First-principles data

- Ti-Au compound TiAu2 (space group I4/mmm): PBEsol formation energy per atom -0.5 eV per atom
- MoSe2Te2Ti (space group P3m1): rSCAN (remark: doubtful: it includes the strain energy of another functional's geometry) formation energy per atom -0.7 eV per atom
- Ta-V-Fe-Ru compound Ta4V2FeRu (space group P4/mmm), m/n superlattice, m = 2, n = 2: r2SCAN (remark: doubtful) formation energy per atom -0.2 eV per atom
- AuIn2 (space group I4/mcm): PET-MAD-S 1.6 (machine-learned potential) formation energy per atom -0.2 eV per atom; vs measured: AuIn2 (Fm-3m): formation enthalpy -18 kcal/mol (298.15 K)
- Nb-Ru-Co-Al compound NbRuCoAl (space group F-43m): MACE-MPA-0 (machine-learned potential) formation energy per atom -0.5 eV per atom
- AuCsHgSeTe (space group Aem2), m/n superlattice, m = 1, n = 1: r2SCAN formation energy per atom -0.6 eV per atom
- Y-Pt-Pd-In compound YPtPdIn (space group P6_3mc): LDA (remark: doubtful: it includes the strain energy of another functional's geometry) formation energy per atom -0.9 eV per atom
- Br3Cl3GeLiNaPb (space group R3), m/n superlattice, m = 1, n = 1: PBEsol+D3 (remark: doubtful: it includes the strain energy of another functional's geometry) formation energy per atom -1.4 eV per atom
- Ta4CuGa (space group I422): MACE-MPA-0 (machine-learned potential) formation energy per atom -0.1 eV per atom
- Y-Pd-Pt-Al compound Y4PdPtAl2 (space group Pmm2), m/n superlattice, m = 1, n = 1: LDA (remark: doubtful: it includes the strain energy of another functional's geometry) formation energy per atom -0.7 eV per atom
- niobium carbide Nb2C (space group P-3m1): r2SCAN formation energy per atom -0.6 eV per atom; vs measured: Nb2C (phase not stated): formation enthalpy -190 kJ/mol (298 K)
- TaN (space group P-62m): HSE06 (remark: doubtful: it includes the strain energy of another functional's geometry) formation energy per atom -1.3 eV per atom; vs measured: TaN (phase not stated): formation enthalpy -59 kcal/mol (298 K)
- CsCl-type AlRh: r2SCAN formation energy per atom -1.2 eV per atom; vs measured: formation enthalpy -212.7 kJ/mol (powder, direct synthesis calorimetry)
- manganese vanadium iron silicide MnVFeSi (space group I-4m2), m/n superlattice, m = 3, n = 3: PBEsol (remark: doubtful) formation energy per atom -0.3 eV per atom
- vanadium molybdenum germanide VMoGe4 (space group Cmme), m/n superlattice, m = 2, n = 2: PBEsol formation energy per atom -0.2 eV per atom
- Hf-Pd-Ni-Al compound HfPdNiAl (space group F-43m): TM (remark: doubtful: it includes the strain energy of another functional's geometry) formation energy per atom -0.7 eV per atom